First-principles data

Y5GeTe4 in I4/m, (310) surface
functional: r2SCAN+rVV10
surface energy: 0.68 J/m²

Y2PtTe2 in No. 166, (0001)-oriented surface
functional: r2SCAN
surface energy: 0.04 J/m²

Ru4Os5Ga3Al3Si9 in P-1, temperature: 300
functional: Boltzmann equation in r2SCAN
mean width of the phonons, as a share of their frequency, at 300 K by the Boltzmann equation in r2SCAN: 1.06 %
share of the lattice thermal conductivity that is tunnelling between modes at 300 K by the Boltzmann equation in r2SCAN: 8.76 %

MgAl in P-6m2
functional: r2SCAN
formation energy: 0.07 eV per atom

BaSnS3 in No. 62, temperature: 300
functional: r2SCAN
lattice thermal conductivity in its best direction at 300 K by the Boltzmann equation in r2SCAN: 3.35 W/(m K)
mean lattice thermal conductivity with one isotope of each element at 300 K by the Boltzmann equation in r2SCAN: 2.48 W/(m K)
share of the heat-carrying phonons' scattering that is by four-phonon collisions at 300 K by the Boltzmann equation in r2SCAN: 6.0 %
free path beyond which half of the heat is carried at 300 K by the Boltzmann equation in r2SCAN: 35.9 nm
lattice thermal conductivity along a at 300 K by the Boltzmann equation in r2SCAN: 1.96 W/(m K)
lattice thermal conductivity along b at 300 K by the Boltzmann equation in r2SCAN: 3.35 W/(m K)

scheelite YLF, temperature: 300
functional: Boltzmann equation in PET-MAD, on a structure that the potential relaxed and DFT didn't
share of the lattice thermal conductivity that is tunnelling between modes at 300 K by the Boltzmann equation in a learned potential: 9.00 %
share of the heat-carrying phonons' scattering that is by four-phonon collisions at 300 K by the Boltzmann equation in a learned potential: 6.0 %
free path beyond which half of the heat is carried at 300 K by the Boltzmann equation in a learned potential: 26.5 nm
lattice thermal conductivity along a at 300 K by the Boltzmann equation in a learned potential: 5.27 W/(m K)
lattice thermal conductivity along b at 300 K by the Boltzmann equation in a learned potential: 5.27 W/(m K)
lattice thermal conductivity along c at 300 K by the Boltzmann equation in a learned potential: 6.53 W/(m K)
expt.: thermal conductivity = 5.3 W/(m K) (in the basal plane, 300 K), thermal conductivity = 7.2 W/(m K) (along c, 300 K)

ZnGa4As4S in No. 44
functional: HSE06
computed least direct gap: 1.55 eV

Mn3Al4Ge2 in C2
functional: r2SCAN
volume: 14.2 Å³ per atom